Computed values

When the (100) surface plane of SrAg2GaS4 [I-42m, tetragonal] (13.5 Å film) is calculated with DFT (PBEsol) (remark: doubtful: the cells may differ in a second way, such as a distortion that only some of them made, so their differences needn't come from the stated change), the DOS near EF (about ±0.2 eV) is 0.399 states/eV per atom. As measured, TaSe2 (P-6m2) has a = 3.43 Å (4Ha). We ran r2SCAN+D3(BJ) on TaSe2 [P-6m2] and found that its a-axis length is 3.448 angstrom and its length of lattice vector c is 25.68 angstrom. We ran TPSSh on substitutional Fe on the Cu site (Fe_Cu) in stannite Cu2CdGeSe4 (1 in 8) (remark: doubtful: the moment doesn't fit the electron count, so bands are partly filled on this k-mesh) and found that its computed energy gap between occupied and unoccupied states is 0.000 eV, its total magnetic moment per cell is 3.25 Bohr magnetons and its maximum site-projected spin moment is 2.938 Bohr magnetons. When the (010) surface plane of Si2GeN4 [P2_1/m, monoclinic] (4.4 Å film) is calculated with DFT (PBEsol), the specific surface energy is 2.75 J/m2. When BeCd4Te5 [Imm2, orthorhombic] is calculated with mBEEF, the average electron effective mass is 0.12 m_e. When a two-dimensional crystal of MgV2Cl6 [C2/m, monoclinic] (1 layer) is calculated with HSE06+D3(BJ) (remark: not the ground state), the computed band gap is 4.22 eV. When the (110) surface of Ta3W2Mo [P4/mmm] (9.1 Å film) is calculated with vdW-DF-cx, the DOS near EF (about ±0.2 eV) is 0.873 states/eV per atom. We ran r2SCAN+rVV10 on Pt3TeSe5 [R3] and found that its DOS near EF (about ±0.2 eV) is 0.212 states/eV per atom. When substitutional Mg on the Bi site (Mg_Bi) (site 1 of 2) in Sr2Bi2O5 [P2_1/m, monoclinic] (1 in 8) is calculated with r2SCAN meta-GGA, the substitution energy is -0.31 eV. We ran r2SCAN meta-GGA on the (010) surface plane of RbAu2AsS4 [I222, orthorhombic] (11.8 Å film) and found that its specific surface energy is 0.11 J/m2. We ran HLE17 on a neutral Ir-on-Cr antisite in MoCr4Ir [F-43m] (24-atom cell) and found that its DOS near EF (about ±0.4 eV) is 1.054 states/eV per atom. When substitutional Sb on the Mo site (Sb_Mo) (site 2 of 3) in TaMo3Se6Te2 [P3m1, trigonal] (1 in 9) is calculated with BEEF-vdW (remark: doubtful: it includes the strain energy of another functional's geometry), the substitution energy is 3.30 eV. We ran LDA+SOC on BaCaIrZn6 [P3m1] and found that its formation energy per atom is -0.19 eV/atom. We ran DFT (PBEsol) on substitutional Ag on the Pd site (Ag_Pd) in YPdAl5 [P4/mmm, tetragonal] (1 in 4) and found that its substitution energy is 2.24 eV. We ran r2SCAN meta-GGA on Ti5GaSb2 [I4/mcm, tetragonal] and found that its computed band gap is 0.00 eV. When Co substituting for Fe in Fe2NiB2 [P4/mbm] (1 in 16) is calculated with PET-OMat-S (machine-learned potential), the substitution energy is 0.14 eV. We ran DFT (PBEsol) on the (100) surface plane of MoPd8 [I4/mmm, tetragonal] (8.2 Å film) and found that its work function φ is 4.99 eV. When a neutral Pd vacancy (site 3 of 7) in Pd13Ag3 [Amm2] (32-atom cell, Pd-rich) is calculated with DFT (PBEsol), the formation enthalpy is 1.50 eV. When the (11-20) surface plane of YCu3P2 [P-3m1, trigonal] (3.9 Å film) is calculated with r2SCAN meta-GGA, the specific surface energy is 1.05 J/m2. We ran HISS on the (100) surface plane of LaYBi [P4/nmm, tetragonal] (9.2 Å film) and found that its DOS near EF (about ±0.2 eV) is 0.858 states/eV per atom. In the lab, MgZn2O3 (alloy, P63mc) shows a band gap of 3.99 eV (film, optical transmission). When MgZn2O3 [P-3m1] is calculated with r2SCAN+D3(BJ), the computed min. direct gap is 2.695 eV. When BaYBi [I4/mmm, tetragonal] is calculated with r2SCAN meta-GGA, the a-axis length is 4.987 angstrom, the length of lattice vector c is 18.30 angstrom, the mass per unit volume is 6.353 g/cm³, the nearest-neighbor distance averaged over all atoms is 3.437 angstrom and the separation of the closest pair of atoms is 3.324 angstrom. When the (11-20) surface of RuTlTeO6 [P312] (7.9 Å film) is calculated with DFT (PBEsol), the nearest-neighbor distance averaged over all atoms is 1.926 angstrom, the distance between the top and bottom atomic planes of the slab is 7.808 angstrom and the separation of the closest pair of atoms is 1.684 angstrom. When La5Au [P4/mmm, tetragonal] is calculated with DFT (PBEsol) (remark: without LO-TO splitting), the highest-frequency Γ mode without LO–TO splitting is 103 1/cm.